First-principles data

Ga3InAs2Sb2 on InAs (ε = −1.2%) with cation-first stacking by r2SCAN (remark: positive if it keeps its carrier in the second material) -> VB offset -0.315 eV, conduction band offset (CBO) 0.166 eV
K2ZrBr2Cl4 (C2/m, #12) by r2SCAN+rVV10 -> volume 29 Å³ per atom
delafossite copper gallium oxide by hybrid DFT (HSE06) -> theoretical smallest direct band-gap energy Eg,dir 3.82 eV [expt.: CuGaO2 (Pna21): band gap = 1.47 eV (powder, diffuse reflectance absorption edge)]
(1 1 1) MgCu4Sn-type LaMgNi4 surface by r2SCAN+rVV10 -> surface formation energy 1.8 J m-2